DFT results

We ran DFT-r2SCAN on orthorhombic CsNbB2O6 (Pmn2_1) and found that its formation energy is -2.7 eV/atom.
We ran HSEsol on tetragonal ZnSb2O6 (P4_2/mnm) and found that its lattice constant a is 4.643 Å and its lattice constant c is 9.212 Å. As measured, it has a = 4.664, c = 9.263 Å (trirutile).
When antiperovskite Fe4N is calculated with AM05, the volume is 10 Å³/atom. As measured, Fe4N (P-43m) has a volume of 10.89 Å³/atom (diffraction).
When cubic SrF2 (Fm-3m) is calculated with HSEsol, the TO phonon at Γ is 221 cm⁻¹. Experiment gives it a zone-centre TO phonon of 219 cm⁻¹ (fluorite, F1u mode, infrared).
When zincblende InSb is calculated with revPBE+D3, the formation energy is 0.0 eV/atom. As measured, InSb (F-43m) has a formation enthalpy of -31 kJ/mol, or -0.16 eV/atom (298 K, thermochemical tables).
When alpha-FeP4 (P2_1/c) is calculated with revTPSS, the formation energy is -0.4 eV/atom.
We ran DFT (LDA) on T′-Nd2CuO4 (I4/mmm) (remark: the same as without the splitting, since it is a metal in LDA) and found that its highest phonon at Γ with LO-TO splitting is 530 cm⁻¹.
When chalcostibite CuSbS2 is calculated with BLYP, the formation energy is -0.3 eV/atom. In experiments on it, the formation enthalpy is -127 kJ/mol (at 298 K, by electromotive force measurements).
We ran PBEsol-1/2 on tetragonal Cd12Ge17B8O58 (P-4) (geometry: r2SCAN) and found that its calculated band gap is 4.1 eV. Experimentally, Cd12Ge17B8O58 (phase not stated) has a band gap of 4.27 eV (powder).
We ran DFT-PBE on B1 TiC and found that its lattice constant a is 4.333 Å. In experiments on TiC (Fm-3m), a = 4.33 Å.
We ran DFT-PBEsol on NaCl-type NaI and found that its bulk modulus is 17 GPa. Measurements on NaI (Fm-3m) find a bulk modulus of 14.5 GPa.
When tetragonal Ba3InS4Cl (I4/mcm) is calculated with DFT-HSE06, the formation energy is -2.0 eV/atom.
We ran DFT-PBE on delta-Er2S3 (P21/m) and found that its volume is 23 Å³/atom. In the lab, Er2S3 (P21/m) shows a volume of 22.95 Å³/atom (diffraction).
When cubic CoSe2 (Pa-3) is calculated with revPBE+D3, the longitudinal speed of sound is 5.35 km/s, the transverse speed of sound is 3.21 km/s and the Debye temperature is 420 K. Experiment gives it a Debye temperature of 345 K (calorimetric, low-temperature specific heat).
We ran HSE06+D3 on 3C-SiC (F-43m) and found that its volume is 10 Å³/atom. As measured, it has a volume of 10.35 Å³/atom (diffraction).
When rock-salt NaBr (Fm-3m) is calculated with vdW-DF3-opt2, the bulk modulus is 23 GPa. In the lab, NaBr (Fm-3m) shows a bulk modulus of 19.9 GPa (298 K).
We ran DFT (LDA) on orthorhombic CdSb (Pbca) and found that its lattice constant a is 6.378 Å, its lattice constant b is 8.139 Å and its lattice constant c is 8.447 Å. As measured, it has a = 6.47 Å (300 K, on the paper's own axes).
When B11 TiAg (P4/nmm) is calculated with BLYP, the lattice constant a is 2.965 Å and the lattice constant c is 8.379 Å. When TiAg (P4/nmm) is measured, a = 2.903 Å.
When wolframite NiWO4 is calculated with rVV10, the volume is 11 Å³/atom. Experiment gives it a volume of 10.65 Å³/atom (diffraction).
When monoclinic KOH (P2_1/c) is calculated with MS2, the formation energy is -1.3 eV/atom. As measured, KOH (monoclinic, P21/m) has a formation enthalpy of -424.7 kJ/mol (298.15 K).
When cubic perovskite CsCaCl3 (Pm-3m) (r2SCAN+rVV10 optimized structure) is calculated with DD-r²SCANH with spin-orbit coupling, the calculated band gap is 8.8 eV.
When InCl3 (C2/m) is calculated with r²SCAN+rVV10, the cohesive energy is 3.11 eV per atom. Measurements on it find a cohesive energy of 2.92 eV per atom (heats of formation).
When UO2 (Fm-3m) is calculated with MS2 (remark: in its own antiferromagnetic order), the magnetic moment is 0.0 μB/atom.
We ran r²SCAN+D4 on BaEr2CuO5 (Pnma) and found that its volume is 13 Å³/atom. In the lab, BaEr2CuO5 (Pnma) shows a volume of 13.53 Å³/atom (diffraction).